Calculations on Ba4SbSe2Br in I4/mmm with HISS yield an atomic volume of 39 Å3/atom.
With GGA-PBEsol, we obtain for orthorhombic Y2CuAg in Amm2 an atomic volume of 22 Å3/atom.
With GGA-PBEsol, we obtain for orthorhombic NbVB4 in Pmma (2 + 2 superlattice) an atomic volume of 8 Å3/atom.
With PET-MAD-S 1.6+D3(BJ) (machine-learned potential), we obtain for monoclinic CsH2As in C2 an atomic volume of 23 Å3/atom.
Calculations on tetragonal NbMoN in P4/nmm with vdW-DF3-opt2 yield an atomic volume of 12 Å3/atom.
With r2SCAN meta-GGA, we obtain for monoclinic Ru2Co2Ni in P2/m (-1% biaxial strain in the (001) plane) an atomic volume of 12 Å3/atom.
Calculations on orthorhombic LaCoSi3 in Fmm2 with r2SCAN+rVV10 yield an atomic volume of 17 Å3/atom.
With OFR2, we obtain for tetragonal Ti2Co in I4/mmm (at 2 GPa) an atomic volume of 14 Å3/atom. In experiments on Ti2Co (Fd-3m) at ambient pressure, the volume is 12.70 Å³/atom (diffraction).
Calculations on monoclinic PbCdBr2I2 in C2/m with MACE-MPA-0+D3(BJ) (machine-learned potential) yield an atomic volume of 35 Å3/atom.
With r2SCAN meta-GGA, we obtain for rhombohedral Sc2InAl2N5 in R3m an atomic volume of 10 Å3/atom.
Calculations on TiNbRu2 in Cmcm with PET-OMat-S (machine-learned potential) yield an atomic volume of 15 Å3/atom.
With r2SCAN meta-GGA, we obtain for Cs2Cu2Cl2IBr in Amm2 (+3% uniaxial strain along [001]) an atomic volume of 32 Å3/atom.
With HSE06 hybrid DFT, we obtain for trigonal B6P2AsSb3 in P3m1 (-2.4% biaxial strain in the (10-10) plane) an atomic volume of 14 Å3/atom.
Calculations on Cd2SeTe in I-42d (at 0.5 GPa) with r2SCAN meta-GGA yield an atomic volume of 32 Å3/atom.
Calculations on tetragonal NaCuC2 in P4/mmm (-1% uniaxial strain along [100]) with GGA-PBEsol yield an atomic volume of 17 Å3/atom.
With r2SCAN+SOC, we obtain for trigonal Ta3RuVN5 in P3m1 an atomic volume of 10 Å3/atom.
With B3LYP, we obtain for tetragonal CuSbSiTe4 in I-4 an atomic volume of 36 Å3/atom.
With GGA-PBEsol, we obtain for tetragonal MgAl2GeN4 in I-42m an atomic volume of 11 Å3/atom.
With PET-OMat-S (machine-learned potential), we obtain for hexagonal SnCo3Ge2 in P6/mmm an atomic volume of 15 Å3/atom.
With rev-vdW-DF2, we obtain for orthorhombic InBNAs in Amm2 an atomic volume of 20 Å3/atom.
Calculations on orthorhombic TeO3 in Pnna with MACE-MPA-0 (machine-learned potential) yield an atomic volume of 14 Å3/atom. Experiment gives TeO3 (R-3c) a volume of 11.27 Å³/atom (diffraction).
With r2SCAN meta-GGA, we obtain for Sr2TaNO3 in Cmcm (-2.4% biaxial strain in the (010) plane) an atomic volume of 14 Å3/atom.
With DFT-LDA, we obtain for trigonal InAlBAs3 in P3m1 an atomic volume of 21 Å3/atom.
Calculations on alpha-BiB3O6 in C2 with PET-OMAD-S (machine-learned potential) yield an atomic volume of 12 Å3/atom. Measurements on it find a volume of 11.13 Å³/atom (diffraction).